{"formula": "CaMgSn2P4", "sg": "I-4", "xc": "DD-RSH-CAM", "calculated smallest direct gap [eV]": 1.940}
{"formula": "Pb2SnTiO6", "sg": "P4/mmm", "xc": "WC", "calculated smallest direct gap [eV]": 1.808}
{"formula": "zinc blende gallium nitride", "sg": "F-43m", "case": "-2.4% axial strain along [110] at fixed cross-section", "xc": "HSE06@PBE", "calculated smallest direct gap [eV]": 3.094, "experiment": "unstrained GaN (zincblende, F-43m): band gap = 3.3 eV (extrapolated to 0 K)"}
{"formula": "calcium carbide", "sg": "I4/mmm", "xc": "B3LYP", "calculated smallest direct gap [eV]": 4.250}
{"formula": "Hf2N2O", "sg": "C2/m", "case": "+2% (001) biaxial strain", "xc": "DFT-r2SCAN", "calculated smallest direct gap [eV]": 2.729}
{"formula": "Ta2Se5", "sg": "Pmmn", "case": "-3% biaxial strain in the (001) plane", "xc": "GLLB-SC", "calculated smallest direct gap [eV]": 1.088}
{"formula": "magnesium metagermanate", "sg": "P21/m", "xc": "HSE06+D3", "calculated smallest direct gap [eV]": 5.400, "hole mass (harmonic mean over directions) [m_e]": 2.828, "experiment": "MgGeO3 (Pbca): optical gap = 5.68 eV (polycrystal, 295 K, diffuse reflectance)"}
{"formula": "Bi2Ge2S5", "sg": "Cm", "xc": "HSE12", "calculated smallest direct gap [eV]": 1.211}
{"formula": "Ag2CdGa2S8Zn3", "sg": "P1", "case": "+3% axial strain along [010] at fixed cross-section", "xc": "DFT-HSE06", "calculated smallest direct gap [eV]": 2.594}
{"formula": "wurtzite-stannite CZTS", "case": "+2.4% (010) biaxial strain", "xc": "M06-HF", "calculated smallest direct gap [eV]": 7.114}
{"formula": "stibnite-type bismuth sulfide", "case": "+3% (100) biaxial strain", "xc": "CAM-B3LYP", "calculated smallest direct gap [eV]": 4.635, "experiment": "Bi2S3 (Pnma): smallest direct gap = 1.7 eV (electrodeposited film)"}
{"formula": "BaBiHgNa", "sg": "F-43m", "xc": "SCAN0", "calculated smallest direct gap [eV]": 1.764}